Computed values

At the DFT (PBEsol) level, an AlBNP(112̄0) slab [#156] (9.5 Å thick layer) shows an ionization energy of 5.05 eV.
According to r2SCAN+D3(BJ), a sheet of GeSSe [P3m1] (1 layer) (remark: doubtful) has an ionization energy of 6.29 eV.
According to DFT (PBE), the (100) surface of IrPdSi₂ (iridium palladium silicide) [#31] (7.0 Å thick layer) has an ionization energy of 4.74 eV.
At the BLYP level, a GeSiCSn(112̄0) slab [#160] (7.5 Å thick layer) shows an ionization energy of 4.12 eV.
At the revPBE level, the (11-20) surface of GaAl2P3 [P3m1] (7.7 Å film) shows an ionization energy of 5.49 eV.
At the PBE0@PBE level, a Ga-for-In substitution (Ga_{In}) in a sheet of InSe (indium selenide) (1 out of 16) shows an ionization energy of 6.14 eV.
At the r2SCAN meta-GGA level, a CsO₃Cl(100) slab [#31] (6.6 Å thick layer) shows an ionization energy of 6.61 eV.
At the DFT (PBEsol) level, the (110) surface of ScAlN₂ (scandium aluminum nitride) [#123] (6.5 Å thick layer) shows an ionization energy of 3.69 eV.
At the PBE0@PBE level, the (010) surface of SnSi2Ge3 [Imm2] (12.1 Å film, hydrogen-capped) shows an ionization energy of 4.84 eV.
At the DFT (PBE) level, the (100) surface of SnSi₂ (tin silicide) [#12] (slab thickness 6.2 Å, H-passivated) shows an ionization energy of 4.83 eV.
According to DFT (PBEsol), an AgHF₂(112̄0) slab [#166] (9.3 Å thick layer) has an ionization energy of 5.83 eV.
According to HSE06@PBE, the (100) surface of GaAl₄As₅ (gallium aluminum arsenide) [#44] (4.0 Å thick layer) has an ionization energy of 5.98 eV.
At the WC level, a sheet of Si3H (with Br for the outermost H) shows an ionization energy of 5.16 eV.
According to PBE+D3(BJ), a (11-20) film of CdSiAs2 (about 8 Å thick (on the ordered crystal's own axes), with Bi for the outermost As) has an ionization energy of 4.41 eV.
At the DFT (PBE) level, a polar orthorhombic ZrO₂(100) slab (10.6 Å thick layer) shows an ionization energy of 7.08 eV.
At the RPBE level, the (001) surface of ZrHfO₄ (zirconium hafnium oxide) [#13] (10.6 Å thick layer) shows an ionization energy of 5.46 eV.
According to DFT-LDA, a free-standing 2D crystal of stibnite Sb₂S₃ (3L) has an ionization energy of 5.55 eV.
According to HSE06 hybrid DFT, the (112̄0) surface of NaBiS₂ (sodium bismuth sulfide) [#166] (4.0 Å thick layer) has an ionization energy of 5.39 eV.
At the HSE06@PBE level, a free-standing 2D crystal of MgH₄ZnO₄ [#10] (2L) shows an ionization energy of 5.48 eV.
At the DFT-LDA level, the (11-20) surface of Ga2AlAsSb2 [P3m1] (8.5 Å film) shows an ionization energy of 4.98 eV.
According to r2SCAN meta-GGA, the (100) surface of LaAgOS [P4/nmm] (4.1 Å film) has an ionization energy of 4.92 eV.
At the r2SCAN meta-GGA level, the (0001) surface of SnGe (tin germanide) [#166] (slab thickness 7.1 Å, H-passivated) shows an ionization energy of 4.73 eV.
At the PBE+D3(BJ) level, a free-standing 2D crystal of PbSnI₄ (lead tin iodide) [#10] (2L) shows an ionization energy of 5.89 eV.
At the HSE06@PBE level, a film with its surfaces parallel to the (112̄0) planes of CdZnTe₂ (cadmium zinc telluride) (approx. thickness: 9 Å, orientation: {110} (parent cubic basis)) shows an ionization energy of 5.69 eV.
According to DFT-LDA, the (100) surface of NaN₃ (sodium nitride) [#12] (11.8 Å thick layer) has an ionization energy of 5.78 eV.
According to HSE03, a sheet of PbBr2 [P63mc] (3 layers) (remark: doubtful) has an ionization energy of 7.44 eV.
At the DFT (PBEsol) level, the (010) surface of Pb₃Cd₂Se₅ (lead cadmium selenide) [#12] (6.0 Å thick layer) shows an ionization energy of 4.67 eV.
According to DFT (PBE), the (001) surface of NaSb [P21/c] (16.7 Å film) has an ionization energy of 3.45 eV.
At the r2SCAN+rVV10 level, an Al₃As₂Sb(112̄0) slab [#156] (10.3 Å thick layer) shows an ionization energy of 5.29 eV.
At the r2SCAN meta-GGA level, a sheet of Sb4S3Te3 (remark: doubtful) shows an ionization energy of 5.17 eV.
According to HSE06@PBE, an In₂PBr(100) slab [#31] (4.1 Å thick layer) has an ionization energy of 5.49 eV.
Experiment gives GeSe (orthorhombic (GeS-type, Pnma)) an ionisation energy of 5.47 eV (photoemission). At the HSE06@PBE level, a sheet of α-GeSe [Pnma] (3 layers) shows an ionization energy of 4.82 eV.